PET-MAD-S 1.6 (machine-learned potential) gives Ti2AlN in P63/mmc (-3% biaxial strain in the (0001) plane) an energy difference ΔE with respect to the unstrained lattice of 20.17 meV/atom and an average in-plane stress (σ<sub>xx</sub> + σ<sub>yy</sub>)/2 (tensile > 0) of -8.895 GPa. DFT-PBEsol gives ordered SrHf<sub>0.5</sub>Ti<sub>0.5</sub>O<sub>3</sub> in Pmm2 (+1.5% biaxial strain parallel to (010)) a mean atomic volume of 13.2 A^3/atom. DFT-PBEsol predicts that AlGa2N3 in Cmc21 (+2.4% uniaxial strain along [010]) has a low-frequency dielectric constant of 9.9. DFT-PBEsol predicts that Mg<sub>3</sub>Se<sub>2</sub>S in Cmc2<sub>1</sub> (+1.5% biaxial strain in (010), no Poisson relaxation) has a calculated E<sub>g</sub>^dir of 2.627 eV. DFT-r2SCAN gives SnAs<sub>2</sub>Se<sub>4</sub> in I-4m2 a mean atomic volume of 24.4 A^3/atom. PBE+U predicts that GdPtPdAs2 in P4/nmm has a mean atomic volume of 19.5 A^3/atom. DFT-r2SCAN gives TiCr<sub>2</sub>NbO<sub>8</sub> in Cmmm a mean atomic volume of 10.4 A^3/atom. PBE+U gives KFeSn<sub>3</sub>O<sub>8</sub> in Cm a mean atomic volume of 13.8 A^3/atom. DFT-r2SCAN gives C14 HfAl<sub>2</sub> (+1% biaxial strain parallel to (0001)) (remark: doubtful: the average over energy may be far from the value at the Fermi level itself, and can even change the other way) a DOS near E<sub>F</sub> (about ±0.4 eV) of 0.333 states/eV per atom. HSEsol predicts that In<sub>5</sub>P<sub>2</sub>AsN<sub>2</sub> in Cm has a calculated band-gap energy of 0.00 eV. PET-OMAD-S (machine-learned potential) predicts that MgPd<sub>6</sub>Au in P4/mmm has a C44 of 76.61 GPa. DFT-PBEsol gives ZnSiN2 in R3m a mean atomic volume of 10.5 A^3/atom. PET-MAD-S 1.6 (machine-learned potential) gives Ag<sub>2</sub>HgGeS<sub>4</sub> in I-4 a G<sub>VRH</sub> of 13.46 GPa, a Young's modulus E in the Hill approximation of 37.32 GPa, a C11 of 66.27 GPa, a C12 of 51.03 GPa, a C13 of 48.71 GPa and a C33 of 62.11 GPa. rSCAN predicts that diamond-cubic Ge in Fd-3m has a ν<sub>H</sub> of 0.197, a Vickers hardness predicted by an empirical model of 8.236 GPa, a v<sub>L</sub> (polycrystal) of 5.251 km s⁻¹, a polycrystalline shear wave velocity of 3.226 km s⁻¹ and a Debye temperature from elastic constants of 372.6 K. As measured, Ge (Fd-3m) has a Poisson's ratio of 0.27 (diamond, 300 K), a Vickers hardness of 780 kgf/mm², or 7.65 GPa (diamond), a longitudinal speed of sound of 5400 m/s, a transverse speed of sound of 3.26 km/s and a Debye temperature of 362 K (below 4 K). DFT-PBEsol predicts that LiMn<sub>3</sub>Fe<sub>2</sub>O<sub>8</sub> in R3m has a mean atomic volume of 9.4 A^3/atom. revPBE gives LiAl<sub>3</sub> in P6<sub>3</sub>/mmc (fixed LiZn<sub>3</sub> cell) (remark: doubtful) a DOS near E<sub>F</sub> (about ±0.2 eV) of 0.337 states/eV per atom. PET-OMAD-S (machine-learned potential) gives WMo<sub>5</sub>N<sub>6</sub> in C2/m (+3.38% shear deformation between [100] and [001]) an energy difference ΔE with respect to the unstrained lattice of 10.30 meV/atom and a stress in shear of 9.873 GPa. DFT-r2SCAN predicts that CeB<sub>3</sub>C<sub>3</sub> in R3m (-3% biaxial strain parallel to (0001)) (remark: doubtful: the cells may be in different spin or electronic states, so their differences needn't come from the stated change) has a DOS near E<sub>F</sub> (about ±0.2 eV) of 0.413 states/eV per atom. revTPSS gives a free-standing 2D crystal of HfNBr an ionization energy of 6.12 eV. SevenNet-l3i5 (machine-learned potential) gives CoGe<sub>3</sub> in P4<sub>2</sub>/mnm a mean atomic volume of 17.2 A^3/atom. DFT-r2SCAN gives SrRuO3 in I4/mcm (+2.4% uniaxial strain along [100]) a mean atomic volume of 12.3 A^3/atom. In experiments on unstrained SrRuO3 (Pnma), the volume is 12.08 Å³/atom (diffraction). DFT-PBEsol gives Sr<sub>6</sub>N<sub>2</sub>PSb in P4/mmm (fixed Ca<sub>6</sub>N<sub>2</sub>PSb cell) a calculated band-gap energy of 0.00 eV. MACE-MPA-0 (machine-learned potential) gives Nb<sub>4</sub>FeSi in P4/mcc a mean atomic volume of 16.3 A^3/atom. DFT-PBEsol gives GaVO<sub>4</sub> in Cmmm (pressurized to 10 GPa) a cell parameter a of 6.208 Å, a unit-cell parameter b of 6.423 Å, a unit-cell parameter c of 2.830 Å, a density of 5.436 g/cc, a mean nearest-neighbour distance of 1.852 Å and a minimum first-shell coordination distance d<sub>min</sub> of O of 1.825 Å.